- Na4Ca2Ge2ICl11 (space group P1), near configuration: DFT-LDA (remark: doubtful: it includes the strain energy of another functional's geometry) interaction energy of the pair (negative for attraction) 0.054 eV
- monoclinic Ga2S3: DFT-LDA volume 20.4 Å³ per atom; vs expt.: volume = 21.34 Å³/atom (294 K, diffraction)
- Rh2CuAl (space group Fm-3m): GGA-PBEsol volume 12.8 Å³ per atom
- Ba2SrPd (space group Immm), Cd replacing Pd (Cd_Pd), 11.1% Cd-doped: GGA-PBEsol density of states within about 0.4 eV of the Fermi level 0.853 states/eV per atom
- MgPb2S2Se(11-20) surface (space group P3m1), d_slab = 10.1 Å: GGA-PBEsol calculated smallest direct gap 0.753 eV
- double perovskite Sr2YSbO6: GGA-PBEsol volume 13.9 Å³ per atom
- CdHgZn2Se4 (space group P1), Cu substituting for Zn (site 2 of 2), 1 in 8: r2SCAN+rVV10+SOC (remark: doubtful: it includes the strain energy of another functional's geometry) substitution energy 1.67 eV
- NaMg2AlS4 (space group I-42m): WC shear modulus (Hill average) 12.28 GPa, Young's modulus (Hill average) 33.24 GPa, elastic constant C11 86.85 GPa, elastic constant C12 39.17 GPa, elastic constant C13 42.08 GPa, elastic constant C33 32.72 GPa
- YCuO3(010) surface (space group Pbcm), d_slab = 6.1 Å: HSE06 hybrid DFT surface energy 1.08 J/m²
- BaIr2BP (space group I4mm), neutral Ir vacancy defect (Vac_Ir), calculated in a cell of 25 atoms: HSE12 density of states within about 0.4 eV of the Fermi level 0.240 states/eV per atom
- Ag5In3 (space group P3m1), neutral Ag vacancy defect (Vac_Ag) (site 4 of 5), silver-rich, 32 atoms/cell: N12 (remark: doubtful: it includes the strain energy of another functional's geometry) formation energy 0.84 eV
- InGa5Te3Se3, neutral Te-on-Ga antisite (site 5 of 5) in a sheet, 36-atom cell, from the pure elements: r2SCAN meta-GGA (remark: doubtful) formation energy 2.47 eV